Computed values

crystal, space group, case, theory, remark, refractive index, birefringence δ, lab value
cubic boron nitride, F-43m, r2SCAN-optimized structure, "r²SCAN with independent particles and HSE06's gap, at 589 nm", -, 2.06, 0.000, "refractive index 2.117 (zincblende, visible range); BN (hexagonal layered (hBN), P63/mmc): size of the birefringence 0.9 (single crystal, at 250 nm, optically negative, imaging spectroscopic ellipsometry)"
orthorhombic strontium azide, Fddd, -, RPBE, "of the electrons alone, at long wavelengths", 1.65, 0.375, -
Sr2Nb2O7, Cmc21, -, RPBE, "of the electrons alone, at long wavelengths", 2.11, 0.166, "refractive index 2.16 (at 589 nm, middle principal value)"
monoclinic double perovskite Sr2InNbO6, -, -, r²SCANh, "of the electrons alone, at long wavelengths", 2.03, 0.00836, -
orthorhombic lithium metagermanate, Cmc21, -, DFT-LDA, "of the electrons alone, at long wavelengths", 1.76, 0.0418, "refractive index 1.73 (orthorhombic, at 589 nm, single value)"
germanium, -, -, HSEsol, "of the electrons alone, at long wavelengths", 3.92, 0.000, "refractive index 4 (diamond, 298 K)"
monoclinic sodium hexafluoroaluminate, P21/c, -, BLYP, "of the electrons alone, at long wavelengths", 1.36, 0.00168, "refractive index 1.32 (at 550 nm), size of the birefringence 0.001 (cryolite, monoclinic, at 589 nm, maximum birefringence)"
cubic strontium titanate, -, -, r²SCANh, "of the electrons alone, at long wavelengths", 2.29, 0.000, "refractive index 2.41 (cubic, 298 K); SrTiO3 (phase not stated): size of the birefringence 0.0024 (single crystal, fully 18O-substituted, approximate low-temperature maximum, under 1.40 kV/cm along [110], rotating analyzer)"
ceria (CeO2), -, -, PBE0, "of the electrons alone, at long wavelengths", 2.38, 0.000, refractive index 2.42 (at 589 nm)
orthorhombic lithium iron phosphate, Pnma, -, PBE0, "of the electrons alone, at long wavelengths", 1.70, 0.0101, "refractive index 1.694 (triphylite, at 589 nm, least principal value), size of the birefringence 0.007 (triphylite, at 589 nm)"
rock-salt sodium iodide, -, -, PBE+D3, "of the electrons alone, at long wavelengths", 1.86, 0.000, "refractive index 1.7745 (at 589 nm, 298 K)"
monazite lanthanum phosphate, -, -, revPBE, "of the electrons alone, at long wavelengths", 1.87, 0.0796, "refractive index 1.84 (monazite, at 589 nm, greatest principal value)"